Computed values

1. MgZn<sub>2</sub>O<sub>3</sub> [P3m1], external pressure of 15 GPa: GGA-PBEsol volume 10.8 Å³/atom
2. PbGaAlSe4 [P4/nbm]: revTPSS effective mass of electrons 0.16 m_e
3. LuNi4Sn [F-43m]: r²SCAN intrinsic resistivity at 300 K 40.2 μΩ·cm
4. stannite Cu2CdSnSe4 [I-42m]: HSEsol volume 23.9 Å³/atom [lab value: volume 24.26 Å³/atom (diffraction)]
5. Sc<sub>2</sub>CoIn [P4/mmm], -1% (100) biaxial strain: HSE06 magnetic moment 0.29 μB per atom
6. Ba<sub>2</sub>LaBiO<sub>6</sub> [C2/m], uniaxial [010] strain of -4.5%: r²SCAN energy relative to the unstrained structure 15.22 meV/atom, uniaxial normal stress (compression negative) -6.398 GPa
7. WRh<sub>3</sub> [P6<sub>3</sub>/mmc]: AM05 volume 13.8 Å³/atom [lab value: volume 14.00 Å³/atom (diffraction)]
8. L12 Pt<sub>3</sub>Sn [Pm-3m]: r²SCAN volume 16.3 Å³/atom [lab value: volume 16.00 Å³/atom (diffraction)]
9. CsKMg<sub>2</sub>As<sub>2</sub> [P4mm]: HSE06 theoretical band-gap energy 1.68 eV
10. Ba<sub>2</sub>AuAs [R-3m]: LDA E<sub>f</sub> -0.84 eV/atom
11. AgHg2InTeSe3 [Cm]: PET-MAD-S 1.6 (machine-learned potential) compression modulus 42 GPa
12. Sc<sub>5</sub>AlN<sub>6</sub> [P-3m1]: PET-OMAD-S (machine-learned potential) elastic constant C<sub>44</sub> 146.3 GPa, Poisson's ratio from the Hill-averaged bulk and shear moduli 0.195, polycrystalline P-wave velocity 9.687 km s⁻¹, transverse wave speed c<sub>T</sub> in a polycrystalline solid 5.961 km s⁻¹, Debye temperature from elastic constants 890.0 K
13. ScZrTi<sub>2</sub>Sb<sub>2</sub> [I4mm]: PET-OMat-S (machine-learned potential) volume 20.9 Å³/atom
14. HfZrSn<sub>2</sub>Se<sub>8</sub> [P-1]: vdW-DF2 D(E) averaged from about 0.4 eV below to about 0.4 eV above E<sub>F</sub> 0.481 states/eV per atom, E<sub>mix</sub> (ref. ZrSnSe<sub>4</sub> and HfSnSe<sub>4</sub>, both C2/m) 0.117 meV/atom
15. Mg2PtPd [I4/mmm]: PET-MAD-S 1.6 (machine-learned potential) (remark: doubtful: it relaxed to a cell whose proportions differ from the given one's by over 8%) elastic constant C<sub>44</sub> 67.76 GPa, Poisson's ratio from the Hill-averaged bulk and shear moduli 0.379, polycrystalline P-wave velocity 3.819 km s⁻¹, transverse wave speed c<sub>T</sub> in a polycrystalline solid 1.686 km s⁻¹, Debye temperature from elastic constants 226.8 K
16. Ca<sub>3</sub>GeO [Imma], under biaxial strain of +2.25% in the (001) plane, other dimensions fixed: r2SCAN+D3(BJ) energy relative to the unstrained structure 10.21 meV/atom, mean in-plane stress (negative in compression) 3.364 GPa
17. ZrSe [P4/nmm]: HISS D(E) averaged from about 0.4 eV below to about 0.4 eV above E<sub>F</sub> 0.458 states/eV per atom
18. NiAgAl [Cmcm]: r²SCAN (remark: doubtful: it relaxed to a cell whose proportions differ from the given one's by over 8%) volume 14.4 Å³/atom
19. rock-salt MgS: MS-PBEl volume 17.9 Å³/atom [lab value: volume 17.61 Å³/atom (diffraction)]
20. NiAu4Cu [P4/mmm]: GGA-PBEsol volume 15.0 Å³/atom
21. CdBi<sub>2</sub>Te<sub>2</sub>Se<sub>2</sub> [C2]: GGA-PBEsol E<sub>f</sub> -0.20 eV/atom
22. Sc<sub>4</sub>LiCu [Cmmm]: HSE06 magnetic moment 0.40 μB per atom
23. LaNiCuGa [R3m], uniaxial [1-100] strain of -1.5%: HSE03 D(E) averaged from about 0.2 eV below to about 0.2 eV above E<sub>F</sub> 0.610 states/eV per atom, average band velocity magnitude at E<sub>F</sub> 4.407 10⁵ m/s, energy relative to the unstrained structure 1.124 meV/atom, uniaxial normal stress (compression negative) -1.421 GPa
24. TiV<sub>2</sub>C<sub>2</sub> [R-3m]: r²SCAN (remark: without LO-TO splitting) highest-frequency Γ mode without LO–TO splitting 675 cm-1
25. Ca<sub>3</sub>STe<sub>2</sub> [I4/mmm]: MVS reciprocal of the direction-averaged inverse hole effective mass 0.399 m_e
26. Hf<sub>10</sub>ZnCd [I4/mmm]: PET-OMat-S (machine-learned potential) G<sub>H</sub> 41.47 GPa, VRH Young's modulus 108.8 GPa, highest zone-center phonon frequency of the computed cell 147.1 cm-1, E<sub>mix</sub> (ref. Hf<sub>5</sub>Zn and Hf<sub>5</sub>Cd, both P4/mmm) 15.34 meV/atom, Poisson's ratio from the Hill-averaged bulk and shear moduli 0.311, polycrystalline P-wave velocity 3.475 km s⁻¹
27. Zr<sub>2</sub>CoRh [P4/mmm]: HSE06 volume 17.2 Å³/atom
28. BiI₆InRb₂ [#146], under 1 GPa: HSE06 theoretical direct gap E<sub>g</sub>,dir 1.310 eV
29. Al<sub>2</sub>STe<sub>2</sub> [Imm2]: MGGAC theoretical band-gap energy 3.32 eV
30. GaAl<sub>3</sub>N<sub>3</sub>Sb [Cm]: LDA volume 15.2 Å³/atom
31. Ga<sub>3</sub>Al<sub>4</sub>As<sub>7</sub> [R3m]: r²SCAN softest optical mode frequency at q = 0 (negative if unstable) 37.96 cm-1, orientation-averaged phonon thermal conductivity at 300 K 36.62 W/m-K, κ<sub>L</sub> perpendicular to c at 300 K 42.63 W/m-K, lattice thermal conductivity parallel to c (300 K) 24.59 W/m-K, isotopically pure lattice thermal conductivity κ<sub>pure</sub> at 300 K, averaged over x, y and z 37.12 W/m-K
32. AuCu<sub>5</sub>Sn<sub>2</sub> [Amm2]: vdW-DF-cx (remark: doubtful: it includes the strain energy of another functional's geometry) E<sub>f</sub> 0.01 eV/atom